Simulation summary

HfRu₂B₂ (space group I4/mmm), at a pressure of 12 GPa by DFT (PBEsol) -> volume 11 Å³ per atom
KLuS₂ (potassium lutetium sulfide) (space group R3̄m) by DFT (r2SCAN) -> volume 25 Å³ per atom [experiment: volume 24.61 Å³/atom (301 K, diffraction)]
Ag₂Se (disilver selenide) (space group P3̄m1) by HSE03 -> volume 21 Å³ per atom [experiment: Ag2Se (P212121): volume 19.80 Å³/atom (diffraction)]
Cd₄SnS₄Te (space group R3m) by AM05 -> volume 22 Å³ per atom
Ag2NiAl3 (space group P4/mmm) by r²SCAN+rVV10 -> volume 14 Å³ per atom
Ba₃SrNb₂O₉ (space group P3̄m1), +2% [112̄0] uniaxial strain by DFT (PBEsol) -> volume 16 Å³ per atom [experiment: unstrained Ba3SrNb2O9 (P63/mmc): volume 16.33 Å³/atom (diffraction)]
BC8 elemental silicon, at a pressure of 3 GPa by DFT (PBEsol) -> volume 17 Å³ per atom [experiment: Si (Ia-3) at ambient pressure: volume 18.26 Å³/atom (diffraction)]
Li₂LaGaO₄ (space group I4̄2m) by hybrid DFT (HSE06) -> volume 12 Å³ per atom
TlSbTeO₆ (space group P312), (0001) in-plane biaxial strain of -2% by MACE-MPA-0 (machine-learned potential) -> volume 17 Å³ per atom
HgPb₃S₂Te₂ (space group Cm) by DFT (r2SCAN) -> volume 34 Å³ per atom
Ag₂CuAsS₄ (space group I4̄) by HSE12 -> volume 21 Å³ per atom
CsK2Sb (space group Fm-3m), -3% biaxial strain in the (001) plane by PET-OMat-S+D3(BJ) (machine-learned potential) -> volume 38 Å³ per atom
Ni2Te (space group P63/mmc) by DFT (r2SCAN) -> volume 16 Å³ per atom
TaTiW (space group Imma) by PET-OMat-S (machine-learned potential) -> volume 17 Å³ per atom
ZnSnSSe (space group P2/m) by PET-OMAD-S (machine-learned potential) -> volume 21 Å³ per atom
Mg2Cd2ZnS5 (space group Imm2) by PET-MAD-S 1.6 (machine-learned potential) -> volume 23 Å³ per atom